compound  space group  theory  V/N [Å3/atom]  experimental value
Rb2PbCuF6  I4/m  r2SCAN  17.2  -
MgCo2Al  P4/mmm, no. 123  r2SCAN  13.0  -
C2H8Co2O8P2  P21/c  r²SCAN+rVV10  9.1  volume = 9.31 Å³/atom (293 K, diffraction)
Bi2NiAlO6  R3, no. 146  r²SCAN+U  11.8  -
SrCa3Ni  P-1, no. 2  r²SCAN+rVV10  35.8  -
Ba2V4Te3O18  C2/c, no. 15  r2SCAN  15.3  volume = 15.09 Å³/atom (293 K, diffraction)
Na2MnV2Se6  C2/m, no. 12  r2SCAN  22.3  -
Cs3Y(BO3)2  P-3m1, no. 164  r2SCAN  17.6  -